DFT results

[DFT (PBEsol)] CrVO4 (Cmmm): formation energy = -2.25 eV per atom
[evGW@r²SCAN] Ga2Se3 (P61): theoretical smallest direct gap = 2.544 eV; vs observed: Ga2Se3 (α, sphalerite, F-43m): smallest direct gap = 2.1 eV
[r²SCAN+rVV10] C4H8N10O8 (P-1), +1.6% (010) biaxial strain (remark: doubtful): hole mass (harmonic mean over directions) = 7.623 m_e
[r2SCAN meta-GGA] Mg2Sn3ZnO6 (Pm): electron effective mass = 0.50 electron masses
[r2SCAN meta-GGA] CrNb4 (C2/m): volume = 16.7 Å³ per atom
[HSE06 hybrid DFT] Ni6CuAgGa4 (I4/mmm), +3% (100) biaxial strain: density of states within about 0.4 eV of the Fermi level = 0.335 states/eV per atom, energy relative to the unstrained cell = 15.81 meV/atom, mean in-plane stress, positive in tension = 6.380 GPa
[DFT (PBEsol)] KInCl3 (R-3) (remark: without LO-TO splitting): highest zone-center phonon = 253 cm⁻¹
[SCAN0] TiSnZrS3Se3 (R3): theoretical band gap = 1.61 eV
[OFR2] GeSi2 (Cmcm): theoretical band gap = 0.00 eV
[HSE06+D3] ordered Ga0.75Al0.25Se0.625S0.375 (P3m1), at 2 GPa: change in volume = -6.563 %
[HSE06 hybrid DFT] Pt8Li (I4/mmm): formation energy = -0.23 eV per atom
[BEEF-vdW] NbC (P-6m2), -1.6% uniaxial strain parallel to [0001]: volume = 11.5 Å³ per atom; vs observed: unstrained NbC (Fm-3m): volume = 11.16 Å³/atom (diffraction)
[DFT (PBEsol)] ZrGa2F8 (C2/m): theoretical smallest direct gap = 3.841 eV
[HSE06 hybrid DFT] CuAlTe2 (I-42d): electron effective mass = 0.14 electron masses
[SevenNet-l3i5 (machine-learned potential)] Co5PdFe2 (R3m): bulk modulus = 150 GPa
[DFT (PBEsol)] CeNi2In (Fm-3m): volume = 17.1 Å³ per atom